Computed values

Compound & Space group & Case & Theory & Remark & Result & experiment \\
\hline
NaLaSbI & P4/mmm, No. 123 & - & PBE & - & ρ 4.860 g cm⁻³; average nearest-neighbor distance 3.242 angstrom; unit-cell parameter a 4.585 angstrom; lattice constant c 6.674 angstrom; average nearest-neighbor distance at the 6-coordinate Sb site 3.274 angstrom & - \\
1T-MoTe2 & P-3m1 & - & SevenNet-l3i5 (machine-learned potential) & doubtful: it includes the strain energy of another functional's geometry & ΔH_f -0.2 eV/atom & MoTe2 (P21/m): formation enthalpy = -84 kJ/mol (powder, 298.15 K, quoted from O'Hare and Hope) \\
PbHgSeTe & R3m & - & MACE-MPA-0 (machine-learned potential) & - & minimum optical phonon frequency ω_min at the Γ point (imaginary modes negative) 21.41 cm-1 & - \\
Ag2GaVTe4 & I-4, No. 82 & - & PBE0 & - & largest single-site spin moment (m_max) 2.004 μ_B & - \\
Ga2Al2AsSb3 & Pm, No. 6 & - & MACE-MPA-0 (machine-learned potential) & - & bulk elastic modulus 53 GPa & - \\
GaSb-I & - & - & RPBE+D3 & doubtful & empirical-model Hv 4.378 GPa; polycrystalline longitudinal sound velocity 4.015 km s⁻¹; transverse sound velocity v_t of the polycrystalline aggregate 2.321 km s⁻¹; Debye temperature derived from elastic moduli 248.1 K & microindentation hardness = 4.48 GPa, longitudinal speed of sound = 4.3 km/s, transverse speed of sound = 2.52 km/s, Debye temperature = 266 K \\
Y2AlVO7 & Cm, No. 8 & - & PBEsol & - & calculated E_g (direct) 2.953 eV & - \\
MgZn4S5 & R3m & +1.5% biaxial strain in the (0001) plane & PBE+D3(BJ) & - & CBM effective mass 0.18 mₑ & - \\
Ge2PBr & - & two-dimensional crystal, ε = +2.4% along the shortest lattice translation, zero transverse strain & HSE06@PBE & - & electron affinity (EA) 4.4 eV & - \\
ZrTe2 & P-3m1, No. 164 & (0001) plane strained biaxially by +1.5% & LDA & - & DOS within ~0.2 eV of E_F 0.322 states/eV per atom; ⟨v_F⟩ 5.157 10⁵ m/s; E_strain 3.378 meV atom⁻¹; average in-plane stress (tensile positive) 1.331 GPa & - \\
GeSe2 & - & two-dimensional crystal & PBE & - & calculated band gap E_g 0.0 eV & - \\
Y2Sc5GaN8 & C222, No. 21 & - & SCAN & - & direction-averaged hole mass m_h (harmonic mean) 0.375 mₑ & - \\
SrPbTi2S6 & P4/mmm, No. 123 & pressurized to 2 GPa & PBEsol & - & relative change in volume ΔV/V_0 -2.222 % & - \\
GeSe & - & two-dimensional crystal, -1.5% in-plane biaxial strain & RPBE & doubtful: it relaxed to a cell whose proportions differ from the given one's by over 8% & electron affinity (EA) 3.2 eV & - \\
BaSrZr2O6 & P4/mmm, No. 123 & - & revPBE & doubtful & direction-averaged hole mass m_h (harmonic mean) 1.288 mₑ & - \\
Fe2SO4 & P21/c, No. 14 & - & PBE+U & - & largest single-site spin moment (m_max) 3.750 μ_B & - \\
ordered W0.75Mo0.25S2 & Imm2, No. 44 & - & PET-OMat-S+D3(BJ) (machine-learned potential) & - & cell volume per atom 18 Å^3/atom & - \\
γ-TaNO & - & uniaxial strain ∥ [100]: +1.6% & RPBE & - & direction-averaged hole mass m_h (harmonic mean) 1.154 mₑ & - \\
FePtPdNi & Pmmm, No. 47 & (001) plane strained biaxially by +1% & PBE & - & DOS within ~0.2 eV of E_F 0.879 states/eV per atom; ⟨v_F⟩ 2.916 10⁵ m/s; spin polarization around the Fermi energy -58.57 %; largest single-site spin moment (m_max) 3.195 μ_B; E_strain 1.986 meV atom⁻¹; average in-plane stress (tensile positive) 2.370 GPa & - \\
Tl3PBr6 & Fm-3m, No. 225 & pressurized to 1 GPa & PBE & - & cell volume per atom 34 Å^3/atom & - \\
WO3 & P4/ncc, No. 130 & pressurized to 8 GPa & r2SCAN & - & unit-cell parameter a 5.111 angstrom; lattice constant c 7.742 angstrom; ρ 7.615 g cm⁻³; average nearest-neighbor distance 1.824 angstrom; shortest W–X distance (X any atom) 1.759 angstrom & WO3 (P21/c) at ambient pressure: density = 7.16 g/cm³; WO3 (P4/ncc) at ambient pressure: a = 5.288, c = 7.863 Å (diffraction) \\
Fe5Pd & P-3m1, No. 164 & lattice fixed to that of Fe5Ni & PBE & - & DOS within ~0.2 eV of E_F 1.373 states/eV per atom; spin polarization around the Fermi energy -51.77 %; largest single-site spin moment (m_max) 2.664 μ_B & - \\
TaNbS2Se2 & - & two-dimensional crystal, +1.6% in-plane biaxial strain & r2SCAN & - & E_vac − E_F 5.1 eV & - \\
AlB3N4 & P-6m2, No. 187 & - & rev-vdW-DF2 & - & unit-cell parameter a 2.710 angstrom; lattice constant c 13.49 angstrom; ρ 2.234 g cm⁻³; average nearest-neighbor distance 1.565 angstrom & - \\
fluorite-type MgF2 & - & ε = -3% along [110], all other strain components zero & vdW-DF-cx & - & direction-averaged hole mass m_h (harmonic mean) 1.998 mₑ; E_strain 4.807 meV atom⁻¹; axial stress under uniaxial loading (tensile positive) -5.066 GPa & - \\
LuTaO4 & P-4m2, No. 115 & - & PBE & - & calculated E_g (direct) 2.704 eV & - \\
AgCu3O2 & Cmce, No. 64 & - & LDA & - & CBM effective mass 0.82 mₑ & - \\
NaCl-type RbCl & - & lattice fixed to that of KCl & LDA & without LO-TO splitting & highest optical phonon frequency at Γ 187 cm-1 & RbCl (Fm-3m): highest zone-centre phonon = 118 cm⁻¹ (film, far-infrared transmission) \\
B2 ScRu & Pm-3m & - & rSCAN & - & cell volume per atom 16 Å^3/atom & volume = 16.43 Å³/atom (diffraction) \\
MoO3 & Cmcm, No. 63 & - & rev-vdW-DF2 & - & cell volume per atom 13 Å^3/atom & MoO3 (Pnma): volume = 12.69 Å³/atom (diffraction) \\
LaS & Fm-3m & on the lattice of LuS & PBE & - & elastic constant C44 4.30 GPa; ν (Hill average) 0.390 & - \\
SnGe2SiO8 & Cmm2, No. 35 & (001) plane strained biaxially by -1% & vdW-DF-cx & - & calculated E_g (direct) 1.274 eV & - \\